Computed values

SrYAl4 [F-43m], +0.5% biaxial strain parallel to (110) | OFR2 | computed E_gap 0.00 eV
Zr4AgSnC2 [P-6m2] | r²SCAN+D3(BJ)+SOC | E_form -0.74 eV atom⁻¹
CdAl2Se4 [P-42m] | r2SCAN meta-GGA | crystallographic density Dx 4.410 g/cm³ | mean nearest-neighbor separation 2.447 Å | length of lattice vector a 5.492 Å | cell length c 6.020 Å | avg. NN distance at the Cd site (4 neighbors) 2.637 Å; vs experiment: CdAl2Se4 (defect chalcopyrite, I-4): density 4.5 g/cm³ (298 K)
Mg2Co3Ga [R-3m], -1% biaxial strain parallel to (0001) | r2SCAN meta-GGA | net magnetic moment μ 0.70 μB/atom
Zn2InNO2 [Cmc2_1] | PBE0 | computed E_gap 2.36 eV
PbSi3Ge4 [Pm] | HSE06 hybrid DFT | E_form 0.14 eV atom⁻¹
Sn7C [P-43m] | DFT-LDA | computed E_gap 0.00 eV
cinnabar (mercuric sulfide) [P3_221], -0.75% strain applied along the [0001] axis | DD-r²SCANH | computed min. direct gap 2.390 eV; vs experiment: unstrained HgS (P3221): band gap 2.0 eV
InSbS3 [Cmc2_1], +2.4% strain applied along the [010] axis | r²SCAN+D3(BJ) | energy relative to the unstrained structure 1.378 meV per atom | σ (uniaxial, tension positive) 0.718 GPa
ordered Sn0.5Ge0.5 [P4/nmm] | HSE12s | computed E_gap 0.00 eV
SiGe [Imm2], -0.8% biaxial strain in the (001) plane | TASK | computed E_gap 0.53 eV; vs experiment: Si0.5Ge0.5 (alloy, amorphous): optical gap 1.45 eV (film, hydrogenated a-Si,Ge:H, about 50 at.% Ge, glow discharge, Tauc plot)
MgZnCdSe2Te [Cm] | optB88-vdW+U | electron effective mass m* 0.09 m_0
Pt5Ag3 [Cmmm] | GGA-PBEsol | softest optical mode frequency at q = 0 (negative if unstable) 80.52 cm⁻¹
YNbO4 [C2/m] | HSE06 hybrid DFT | computed E_gap 4.88 eV; vs experiment: YNbO4 (C2/c): optical gap 4.3 eV (luminescence excitation spectrum)
Ba2Ag2S2Se [C2/m], +1.5% biaxial strain parallel to (001) | HSE06 hybrid DFT | mean atomic volume 29.7 A^3/atom
Rh3Sn [Pm-3m] | r2SCAN meta-GGA | electronic DOS in a window of about ±0.2 eV centered on the Fermi energy 0.926 states/eV per atom | Fermi-surface average of vF 3.530 10⁵ m/s | polarization-averaged intraband plasma energy 4.965 eV | (ρλ)_avg over directions 8.751 10⁻¹⁶ Ω m²
ordered Mg0.2Cd0.4Hg0.4Te [R3m], +1% biaxial strain parallel to (0001) | HSE06 hybrid DFT | computed E_gap 0.80 eV
Pt2CuAu [I4/mmm] | HSE12s | electronic DOS in a window of about ±0.2 eV centered on the Fermi energy 0.419 states/eV per atom | Fermi-surface average of vF 6.634 10⁵ m/s
K2AgF5 [P4/mmm] | DFT-LDA | electronic DOS in a window of about ±0.4 eV centered on the Fermi energy 0.396 states/eV per atom | Hill shear modulus 9.00 GPa | modulus of elasticity (Hill average) 24.71 GPa | C11 53.31 GPa | C12 11.52 GPa | C13 20.16 GPa
Ba2AgP [R3m] | AK13 (remark: doubtful) | harmonic average of the effective mass of holes over crystal directions 2.329 m_0
TaRu5 [P4/mmm], at the lattice parameters of TaCu5 | HSEsol+SOC | electronic DOS in a window of about ±0.2 eV centered on the Fermi energy 0.741 states/eV per atom
CdI2-type silicon disulfide [P-3m1], +3% biaxial strain parallel to (0001) | HSE06+D3 | length of lattice vector a 3.355 Å | cell length c 5.894 Å | crystallographic density Dx 2.665 g/cm³ | mean nearest-neighbor separation 2.321 Å | shortest S–neighbor distance in the first coordination shell 2.321 Å | first-shell S bond distance (max.) 2.321 Å; vs experiment: unstrained SiS2 (orthorhombic, Ibam): density 2.02 g/cm³
K2Li2SnTe4 [C222] | PET-OMat-S+D3(BJ) (machine-learned potential) | Hill shear modulus 5.99 GPa | modulus of elasticity (Hill average) 15.71 GPa | VRH Poisson's ratio 0.312 | polycrystalline longitudinal elastic wave velocity vl 2.313 km s⁻¹ | speed of sound (shear waves, polycrystal) 1.208 km s⁻¹ | Debye temperature from elastic constants 126.2 K
Be3Hg5S6Se2 [P3m1] | r2SCAN meta-GGA | crystallographic density Dx 6.488 g/cm³ | mean nearest-neighbor separation 2.335 Å | length of lattice vector a 3.896 Å | cell length c 26.87 Å | avg. NN distance at the Be site (4 neighbors) 2.283 Å
BiSbSeTe2 [P2/m], -1.5% strain applied along the [010] axis | r²SCAN+rVV10 | mean atomic volume 31.9 A^3/atom
HgGaBr4 [P-1], at the lattice parameters of HgGaCl4 | HSE06+D3(BJ) | computed E_gap 3.38 eV
ordered Sc0.5Al0.5N [P4/mmm], +1.6% biaxial strain in (001), no Poisson relaxation | PET-MAD-S 1.6 (machine-learned potential) | energy relative to the unstrained structure 7.965 meV per atom | mean in-plane normal stress in the tension-positive convention 7.641 GPa
CaAl2O4 [Fd-3m] | DD-r²SCANH+SOC | computed E_gap 7.73 eV
GeInF5 [C2/c] | sX-LDA | computed E_gap 4.36 eV
TaW4Mo [P-3m1] | HSE06 hybrid DFT | computed E_gap 0.00 eV
YW2Si2C [P4/mmm] | r2SCAN meta-GGA | electrical resistivity at 300 K 43.0 uOhm cm
Ge5Si2C [Cmm2], under an applied pressure of 12 GPa | PET-OMat-S (machine-learned potential) | softest optical mode frequency at q = 0 (negative if unstable) 75.64 cm⁻¹